First-principles data

Formula, Space group, System, lab value, Method, Remark, Result
B2Se3, Pnma, -, -, DFT-HSE06, -, theoretical Eg (direct) 2.77 eV
SrMnTc₂O₆, "Pc, #7", -, -, r²SCAN+U, -, "largest atomic magnetic moment 4.22 μB; μ_0M_s 0.00 T; lowest energy among non-FM spin configurations, referenced to FM -197 meV per magnetic atom"
BiHg3Se4Cl, P63mc, -, -, r²SCAN+D4, -, E_f -0.4 eV/atom
EuRe₄B₄, "P4₂2₁2, #94", -, -, DFT-PBE, -, shear modulus 123 GPa; Young's modulus 317 GPa
Ba₂HfTiO₆, "P4mm, #99", -, -, DFT-r2SCAN, -, E_f -3.5 eV/atom
KPt2Au3, P6/mmm, -, -, DFT-r2SCAN, -, magnetic moment per atom 0.0 Bohr magnetons per atom
K2Mn3Br8, R-3m, -, -, r²SCAN+U+rVV10, the magnetic order is undecided, magnetic moment per atom 1.2 Bohr magnetons per atom
CdPbPo2, P-421m, -, -, r²SCAN+rVV10, -, average volume per atom 35 Å^3/atom
Mn₃Pt₅Zn₂, "P4/m, #83", -, -, DFT-r2SCAN, -, "largest atomic magnetic moment 4.03 μB; μ_0M_s 0.00 T; abs(P(EF)) 0.0 %; lowest energy among non-FM spin configurations, referenced to FM -142 meV per magnetic atom"
TlAuThTe₃, "Cmcm, #63", -, -, DFT-HSE06, -, theoretical band-gap energy 1.5 eV
Ba₃Co₂Si₂F₄, "I4/mmm, #139", -, -, DFT-r2SCAN, -, "largest atomic magnetic moment 0.98 μB; μ_0M_s 0.11 T; abs(P(EF)) 12 %; lowest energy among non-FM spin configurations, referenced to FM 0.0 meV per magnetic atom"
manganese(IV) oxide, "P2/m, #10", -, MnO2 (P42/mnm): ordered moment 2.34 μB (for Mn), r²SCAN+U, -, "largest atomic magnetic moment 2.71 μB; μ_0M_s 0.84 T; lowest energy among non-FM spin configurations, referenced to FM -10 meV per magnetic atom"
NaBeAs, P4/nmm, -, -, HSEsol, -, magnetic moment per atom 0.0 Bohr magnetons per atom
Cs₂Fe₂U₃O₁₃, "R3̄m, #166", -, -, r²SCAN+U, -, "largest atomic magnetic moment 3.64 μB; μ_0M_s 0.00 T; lowest energy among non-FM spin configurations, referenced to FM -134 meV per magnetic atom"
As4TeSeS3, P-1, -, -, r²SCAN+D4, -, average volume per atom 28 Å^3/atom
Cs₄FeSe₂I₂, "Immm, #71", -, -, r²SCAN+rVV10, -, D_calc 4.39 g/cc; energy relative to the most stable decomposition products 45 meV per atom; cohesion energy 3.18 eV/atom
SrCa(CO3)2, R-3, -, -, DD-r²SCANH with spin-orbit coupling, -, "DD-r²SCANH direct–fundamental gap difference Eg,dir − Eg 0.18 eV"
TlCdSbTe3, Cc, -, -, r²SCAN with spin-orbit coupling, -, valence-band-edge valley splitting calculated with r²SCAN 39 meV
PaNiC₂, "P4/nmm, #129", -, -, DFT-r2SCAN, -, E_f -0.3 eV/atom
trizinc diarsenide, "P4̄m2, #115", -, -, DFT-HSE06, -, magnetic moment per atom 0.0 Bohr magnetons per atom
Na₂MgSi, "P6₃/mmc, #194", pair: Mg Na, -, "PET-MAD scaled to r²SCAN, in a cluster expansion on structures that the potential relaxed and DFT didn't", -, "order–disorder temperature TOD from a cluster expansion fitted to ML-potential energies and scaled to DFT 1829 K; antisite defect fraction xAS(1000 K) from a DFT-scaled MLFF cluster expansion 6.2 %; ordering energy from an MLIP-based cluster expansion, scaled to DFT 90 meV per atom"
FeVMoO₇, "P1̄, #2", -, -, r²SCAN+U, -, E_f -1.9 eV/atom
K₂Hg₃Te₄, "Ibam, #72", -, -, r²SCAN+rVV10, -, average volume per atom 35 Å^3/atom
YCuTe₂, "P6₃mc, #186", -, -, DFT-r2SCAN, -, D_calc 5.98 g/cc; energy relative to the most stable decomposition products 35 meV per atom; cohesion energy 4.19 eV/atom